Calculated properties

With r2SCAN+D4, we obtain for HfGeO4 [I41/a] a volume of 10.3 Å³/atom. Measurements on it find a volume of 10.34 Å³/atom (diffraction).
Calculations on osmium tetraoxide [C2/c] with DFT (LDA) yield a volume of 14.0 Å³/atom. In experiments on OsO4 (C2), the volume is 16.43 Å³/atom (diffraction).
With r2SCAN0, we obtain for B20 CoSi [P213] a volume of 10.8 Å³/atom.
With LAK, we obtain for layered lithium cobalt dioxide [R-3m] a volume of 8.2 Å³/atom. Experimentally, it has a volume of 8.06 Å³/atom (diffraction).
Calculations on K2Mn(SO4)2·2H2O [P-1] with revTPSS yield a volume of 12.3 Å³/atom. When it is measured, the volume is 11.94 Å³/atom (diffraction).
Calculations on D022 VNi3 [I4/mmm] with vdW-DF2 yield a volume of 12.0 Å³/atom. Experiment gives VNi3 (I4/mmm) a volume of 11.14 Å³/atom (diffraction).
Calculations on fcc strontium with LAK yield a volume of 57.2 Å³/atom. Experiment gives it a volume of 56.32 Å³/atom (diffraction).
Calculations on copper(I) chromite [R-3m] with rev-vdW-DF2 yield a volume of 10.8 Å³/atom. Experiment gives it a volume of 10.91 Å³/atom (diffraction).
With MS2, we obtain for CsSmGeSe4 [P2_12_12_1] a volume of 31.9 Å³/atom. As measured, it has a volume of 31.04 Å³/atom (298 K, diffraction).
Calculations on MgCu2-type cerium dialuminide with DFT-PBEsol yield a volume of 20.3 Å³/atom. When it is measured, the volume is 21.74 Å³/atom (diffraction).
With r2SCAN+D4, we obtain for Ru2TiGe [Fm-3m] a volume of 13.7 Å³/atom.
Calculations on fangite (Tl3AsS4) with DFT-r2SCAN yield a volume of 28.6 Å³/atom. Experiment gives it a volume of 27.39 Å³/atom (diffraction).
With DFT-r2SCAN, we obtain for GdPd [Cmcm] a volume of 23.1 Å³/atom. Experimentally, it has a volume of 22.41 Å³/atom (diffraction).
With PET-OMat (a learned potential that was trained on PBE), at its own relaxed structure and not DFT's, we obtain for CoS2 [Pa-3] a volume of 14.0 Å³/atom. In experiments on it, the volume is 14.16 Å³/atom (295 K, diffraction).
Calculations on L21 Cu2MnAl with PBE+D3 yield a volume of 12.5 Å³/atom. Experiment gives it a volume of 13.17 Å³/atom (diffraction).
With optB88-vdW, we obtain for ferroelectric LiNbO3 [R3c] a volume of 10.7 Å³/atom. When it is measured, the volume is 10.62 Å³/atom (diffraction).
Calculations on B2 IrAl [Pm-3m] with PBE+D3 yield a volume of 13.3 Å³/atom.
With MS2, we obtain for beryllium [P6_3/mmc] a volume of 7.8 Å³/atom. Experiment gives it a volume of 8.11 Å³/atom (diffraction).
With revPBE, we obtain for Ti2AlN MAX phase a volume of 13.4 Å³/atom.
With DFT-PBE, we obtain for KBaB5O9 [P2_1/c] a volume of 13.0 Å³/atom. In experiments on KBaB5O9 (P21/c), the volume is 12.29 Å³/atom (296 K, diffraction).
Calculations on YNiAl [P-62m] with DFT-r2SCAN yield a volume of 18.1 Å³/atom.
Calculations on half-Heusler ZrCoSb [F-43m] with DFT (LDA) yield a volume of 17.8 Å³/atom.
Calculations on Nd3Ga3Ge2O10S3 [P-62c] with vdW-DF2 yield a volume of 16.6 Å³/atom.
Calculations on rocksalt barium monosulfide with r2SCAN-L yield a volume of 32.7 Å³/atom. In the lab, it shows a volume of 32.58 Å³/atom (diffraction).
Calculations on monoclinic ZrO2 [P21/c] with r2SCAN+D3 yield a volume of 11.7 Å³/atom. In experiments on ZrO2 (P21/c), the volume is 11.88 Å³/atom (diffraction).
Calculations on La4Ni3O10 [Cmce] with DFT (LDA) yield a volume of 11.3 Å³/atom. In experiments on it, the volume is 12.16 Å³/atom (diffraction).
Calculations on hcp Mg [P63/mmc] with r2SCAN+D3 yield a volume of 22.0 Å³/atom. Measurements on it find a volume of 23.24 Å³/atom (diffraction).
Calculations on B2 YAu [Pm-3m] with DFT-PBEsol yield a volume of 22.4 Å³/atom. Measurements on YAu (Pm-3m) find a volume of 22.54 Å³/atom (diffraction).
With r2SCAN0, we obtain for B2 thallium monochloride a volume of 28.3 Å³/atom. In the lab, it shows a volume of 29.68 Å³/atom (diffraction).
Calculations on AuCu3-type LaPd3 with DFT-HSE06 yield a volume of 18.5 Å³/atom. In the lab, it shows a volume of 18.85 Å³/atom (diffraction).
Calculations on dolerophanite (copper(II) oxysulfate) with DFT-PBEsol yield a volume of 11.9 Å³/atom. In experiments on Cu2O(SO4) (C2/m), the volume is 11.94 Å³/atom (diffraction).
With revPBE, we obtain for xenotime yttrium(III) phosphate a volume of 12.6 Å³/atom. In experiments on it, the volume is 11.90 Å³/atom (diffraction).